Ga4PtRh3La2 in P-4m2 / r2SCAN / unscreened plasma energy of free electrons: 4.06 eV / least unscreened plasma energy over polarisations: 3.09 eV / lowest plasmon: 13.09 eV / sunlight absorbed by an opaque piece: 39 % / daylight through a 10 nm film: 25 % / width of hyperbolic range: 0.00 eV
Ni8As in I4/mmm / r2SCAN / unscreened plasma energy of free electrons: 4.46 eV / lowest plasmon: 17.15 eV / plasmonic quality −ε1/ε2 at 633 nm: 0.56 / sunlight absorbed by an opaque piece: 30 % / daylight through a 10 nm film: 21 % / width of hyperbolic range: 0.00 eV
AgCu2Sr2 in Immm / r2SCAN / unscreened plasma energy of free electrons: 3.95 eV / least unscreened plasma energy over polarisations: 3.14 eV / lowest plasmon: 7.20 eV / plasmonic quality −ε1/ε2 at 633 nm: 0.95 / sunlight absorbed by an opaque piece: 34 % / daylight through a 10 nm film: 45 %
SrNiSn2 in R-3m / r2SCAN / unscreened plasma energy of free electrons: 4.42 eV / least unscreened plasma energy over polarisations: 3.34 eV / lowest plasmon: 12.44 eV / sunlight absorbed by an opaque piece: 52 % / daylight through a 10 nm film: 42 % / width of hyperbolic range: 0.00 eV
Pd5Ca2Ge2 in P4/mmm / r2SCAN / unscreened plasma energy of free electrons: 4.42 eV / least unscreened plasma energy over polarisations: 4.35 eV / lowest plasmon: 10.96 eV / plasmonic quality −ε1/ε2 at 633 nm: 0.47 / sunlight absorbed by an opaque piece: 36 % / daylight through a 10 nm film: 29 %
CuSmSi in P63/mmc / r2SCAN / unscreened plasma energy of free electrons: 2.86 eV / least unscreened plasma energy over polarisations: 1.67 eV / lowest plasmon: 14.64 eV / plasmonic quality −ε1/ε2 at 633 nm: 0.41 / sunlight absorbed by an opaque piece: 48 % / daylight through a 10 nm film: 49 %
CaNi2As2 in I4/mmm / r2SCAN / unscreened plasma energy of free electrons: 4.84 eV / least unscreened plasma energy over polarisations: 4.35 eV / lowest plasmon: 2.81 eV / width of clear window above plasmon: 0.00 eV / sunlight absorbed by an opaque piece: 46 % / daylight through a 10 nm film: 33 %; vs lab value: plasma energy = 4.34 eV (single crystal, in the basal plane, 300 K, ab-plane reflectance)
Zn3AgSr2 in Fmmm / r2SCAN / unscreened plasma energy of free electrons: 4.94 eV / least unscreened plasma energy over polarisations: 4.45 eV / lowest plasmon: 9.81 eV / plasmonic quality −ε1/ε2 at 633 nm: 1.6 / sunlight absorbed by an opaque piece: 27 % / daylight through a 10 nm film: 46 %
ZnTa2Ti2 in Fmmm / r2SCAN / unscreened plasma energy of free electrons: 4.59 eV / least unscreened plasma energy over polarisations: 2.88 eV / lowest plasmon: 17.75 eV / plasmonic quality −ε1/ε2 at 633 nm: 0.13 / sunlight absorbed by an opaque piece: 37 % / daylight through a 10 nm film: 28 %
MgWIr2 in P4/mmm / r2SCAN / unscreened plasma energy of free electrons: 6.89 eV / least unscreened plasma energy over polarisations: 6.65 eV / plasmonic quality −ε1/ε2 at 633 nm: 0.06 / sunlight absorbed by an opaque piece: 38 % / daylight through a 10 nm film: 18 % / width of hyperbolic range: 0.00 eV
Ni3Sn in Pmmn / r2SCAN / unscreened plasma energy of free electrons: 4.56 eV / least unscreened plasma energy over polarisations: 4.11 eV / lowest plasmon: 15.65 eV / plasmonic quality −ε1/ε2 at 633 nm: 0.44 / sunlight absorbed by an opaque piece: 39 % / daylight through a 10 nm film: 33 %
AuCu3-type Sn3Y in Pm-3m / r2SCAN / unscreened plasma energy of free electrons: 7.66 eV / lowest plasmon: 13.95 eV / plasmonic quality −ε1/ε2 at 633 nm: 0.74 / sunlight absorbed by an opaque piece: 23 % / daylight through a 10 nm film: 16 % / mean interband ε2 from 800 to 2500 nm: 47